First-principles data

PET-OMat-S (machine-learned potential) gives TiVMo2O6 (space group R3) (+3.6% biaxial strain in the (0001) plane) (remark: without LO-TO splitting) a highest-frequency Γ mode without LO–TO splitting of 586 cm-1.
PET-OMAD-S (machine-learned potential) gives LaSc2In2N5 (space group C2/m) (remark: without LO-TO splitting) a highest-frequency Γ mode without LO–TO splitting of 590 cm-1.
PET-OMat-S (machine-learned potential) gives monoclinic C$_2$TaVW$_2$ (space group Cm) (remark: without LO-TO splitting) a highest-frequency Γ mode without LO–TO splitting of 728 cm-1.
HSE06 hybrid DFT gives PbO2 (space group I4/m) (-4.5% uniaxial strain along [110], other dimensions held) (remark: without LO-TO splitting) a highest-frequency Γ mode without LO–TO splitting of 695 cm-1. In the lab, unstrained PbO2 (P42/mnm) shows a highest zone-centre phonon of 653 cm⁻¹ (Raman).
rigid-ion Morse (force field) predicts that trigonal Ba$_2$MgO$_3$ (space group P-3m1) (remark: without LO-TO splitting) has a highest-frequency Γ mode without LO–TO splitting of 518 cm-1.
DFT (PBEsol) predicts that rhombohedral KO$_2$Tl (space group R-3m) (remark: without LO-TO splitting) has a highest-frequency Γ mode without LO–TO splitting of 415 cm-1.
PET-OMat-S (machine-learned potential) predicts that tetragonal FeMn$_2$Ti$_3$ (space group P4/mmm) (remark: without LO-TO splitting) has a highest-frequency Γ mode without LO–TO splitting of 316 cm-1.
PET-MAD-S 1.6 (machine-learned potential) predicts that MgPbSn2Te4 (space group P2/m) (+3% biaxial strain in the (001) plane) (remark: without LO-TO splitting) has a highest-frequency Γ mode without LO–TO splitting of 158 cm-1.
HSE06 hybrid DFT predicts that MgHgZn2S4 (space group R3m) (+2.4% biaxial strain in the (0001) plane) (remark: without LO-TO splitting) has a highest-frequency Γ mode without LO–TO splitting of 370 cm-1.
MACE-MPA-0 (machine-learned potential) predicts that tetragonal Al$_2$CdS$_4$ (space group P-42m) (remark: without LO-TO splitting) has a highest-frequency Γ mode without LO–TO splitting of 444 cm-1. In experiments on Al2CdS4 (I-4), the highest zone-centre phonon is 447 cm⁻¹ (at room temperature, by Raman scattering, on a single crystal).
PET-MAD-S 1.6 (machine-learned potential) predicts that tetragonal C$_6$Mo$_5$Zr (space group P4/mmm) (remark: without LO-TO splitting) has a highest-frequency Γ mode without LO–TO splitting of 680 cm-1.
PET-OMAD-S (machine-learned potential) gives tetragonal C$_2$NbTa (space group P4mm) (remark: without LO-TO splitting) a highest-frequency Γ mode without LO–TO splitting of 638 cm-1.